Calculated properties

Q: What does PET-OMAD-S (machine-learned potential) give for CaIn2SrCl6 (R3) (remark: without LO-TO splitting)?
A: The highest phonon wavenumber at q = 0 (without LO–TO splitting) is 238 cm^-1.

Task: estimate the r2SCAN result for ZnCdSn4O6 (Pm) (at 2.5 GPa).
Answer: electron effective mass m* 0.73 m_0

Q: What does PBEsol give for ZrScTi₂Ni₈Zn₄ (I4/mmm, #139)?
A: The calculated band gap is 0.00 eV.

Task: estimate the r2SCAN result for PbGe₂Si₅ (Pmm2, #25) (at 8 GPa).
Answer: mean atomic volume 20.9 Å³ per atom

Task: estimate the SevenNet-0 (machine-learned potential) result for Rb₂TeO₂F₄ (I4/m, #87) (remark: without LO-TO splitting).
Answer: highest phonon wavenumber at q = 0 (without LO–TO splitting) 789 cm^-1

Task: estimate the LDA result for UIrGa₅ (P4/mmm, #123).
Answer: largest on-site spin moment 1.389 μ_B

Task: estimate the HSE06 result for AgCuHgGeTe4 (I-4) (+1.6% uniaxial strain along [110]).
Answer: calculated band gap 0.16 eV

Task: estimate the PBEsol result for Mg₂Pb₂SSe₃ (P3m1, #156).
Answer: heat of formation -0.76 eV per atom

Task: estimate the PBEsol result for ZnNiN (P4/mmm, #123) (at the lattice parameters of MgNiN).
Answer: ⟨vF⟩ 2.760 10⁵ m/s, G_Hill 30.02 GPa, polycrystalline Young's modulus (Hill) 83.76 GPa, C11 150.6 GPa, C12 66.60 GPa and C13 98.69 GPa

Q: What does SCAN+rVV10 give for MgPtGa (P6₃/mmc, #194)?
A: The DOS near EF (about ±0.2 eV) is 0.289 states/eV per atom and the relative total energy (I4mm phase taken as zero) is -102.6 meV atom⁻¹.

Q: What does PBEsol give for ordered In₀.₆Ga₀.₄N (I-4m2, #119) (remark: doubtful: the gap is so narrow that the bands may be crossed or inverted)?
A: The calculated Eg (direct) is 0.099 eV.

Q: What does PBEsol give for RbCrS₂O₈ (P-3, #147) ([0001], [1-100] shear strain component = +1.2%) (remark: doubtful)?
A: The electron effective mass m* is 6.44 m_0.

Task: estimate the PBEsol result for hexagonal SrNiO3 (P63/mmc) (at 6 GPa).
Answer: mean atomic volume 11.1 Å³ per atom

Q: What does r2SCAN+SOC give for Sn₂Se (P6₃/mmc, #194)?
A: The mean atomic volume is 26.6 Å³ per atom.

Task: estimate the PET-MAD-S 1.6+D3(BJ) (machine-learned potential) result for Sr4As2ClBr (P-1).
Answer: bulk modulus B0 35 GPa

Task: estimate the PBEsol result for Zr₃Co₃Zn₂Hg (Amm2, #38) (-3% equibiaxial strain in (001)).
Answer: mean atomic volume 15.2 Å³ per atom

Task: estimate the PBEsol+SOC result for CrCl₃ (Pm-3m, #221) (remark: not the ground state).
Answer: DOS near EF (about ±0.2 eV) 1.215 states/eV per atom, largest on-site spin moment 2.830 μ_B and maximum on-site orbital magnetic moment (absolute value) 0.082 μ_B
In the lab, CrCl3 (R-3) shows an ordered moment of 2.86 μB (single crystal, for Cr, 5.5 K, single-crystal neutron diffraction).

Task: estimate the SevenNet-0 (machine-learned potential) result for Ni12MgSi3 (P4/mmm) (remark: without LO-TO splitting).
Answer: highest phonon wavenumber at q = 0 (without LO–TO splitting) 292 cm^-1

Q: What does r2SCAN+rVV10 give for FeWS₂Se₂ (C2/m, #12) (at the lattice parameters of SnWS₂Se₂)?
A: The ⟨dNN⟩ is 2.458 Å and the average distance from the Fe site to its 6 nearest neighbors is 2.583 Å.

Task: estimate the HSE06 result for Mn₂In (Cmcm, #63) (remark: not the ground state; doubtful: it relaxed to a cell whose proportions differ from the given one's by over 8%).
Answer: calculated band gap 0.00 eV

Q: What does HSE06+D3(BJ) give for Sb₂S₃ (P2₁/m, #11)?
A: The energy at which optical absorption first reaches 10 per micrometre is 1.864 eV, the R at 589 nm is 46.87 %, the refractive index at a wavelength of 589 nm is 5.067, the absorption index k at 589 nm is 1.155, the refractive index at a wavelength of 193 nm is 1.364 and the absorption index k at 193 nm is 2.021.
Experimentally, Sb2S3 (amorphous) has a refractive index of 3.148 (at 633 nm, ellipsometry).

Q: What does LDA give for CoPtAg₂Al₄ (P4mm, #99)?
A: The DOS near EF (about ±0.2 eV) is 0.420 states/eV per atom, the electron spin polarization in an energy window around EF is -8.85 %, the largest on-site spin moment is 0.273 μ_B, the MAE (positive for easy axis) is -0.001 meV atom⁻¹, the volumetric magnetocrystalline anisotropy Kmc (positive for easy axis, negative for easy plane) is -0.009 MJ/m³ and the orbital moment of the most magnetic element is 0.013 μ_B.

Q: What does ωB97X give for LuHI2 (P63/mmc) (-0.8% uniaxial strain along [11-20])?
A: The calculated band gap is 8.05 eV.

Task: estimate the mBJ result for Al₄SiO₈ (C2/m, #12).
Answer: calculated Eg (direct) 6.760 eV
When Al4SiO8 (mullite, Pbam) is measured, the band gap is 7.7 eV (single crystal, electron energy loss).

Task: estimate the PBEsol result for Zr₄Rh₄Sb₃As (P-43m, #215).
Answer: mean atomic volume 19.9 Å³ per atom

Q: What does r2SCAN give for HgCd₄SSe₄ (R3m, #160)?
A: The heat of formation is -0.65 eV per atom.

Q: What does r2SCAN give for Fe2BiSbO8 (Immm)?
A: The mean atomic volume is 11.6 Å³ per atom.

Q: What does SOGGA give for Mn6S4SeTe (Cm) (remark: not the ground state)?
A: The DOS near EF (about ±0.4 eV) is 0.426 states/eV per atom, the electron spin polarization in an energy window around EF is -59.94 % and the largest on-site spin moment is 4.396 μ_B.

Task: estimate the TPSS result for AuCu₅Sn₂ (Pmm2, #25) (remark: doubtful: it includes the strain energy of another functional's geometry).
Answer: heat of formation -0.04 eV per atom

Q: What does GFN1-xTB (tight binding) give for Zr₅Se₈ (R-3m, #166)?
A: The mean atomic volume is 24.7 Å³ per atom.

Q: What does PBEsol give for YCo3 (R-3m) (+0.8% uniaxial strain along [0001])?
A: The magnetic moment is 0.85 Bohr magnetons per atom.
When unstrained YCo3 (R-3m) is measured, the saturation moment per atom is 0.3125 μB (polycrystal, 4.2 K, magnetisation isotherms to 10 T).

Q: What does PBEsol give for HfVPd₁₀ (C2/m, #12)?
A: The mean atomic volume is 14.7 Å³ per atom.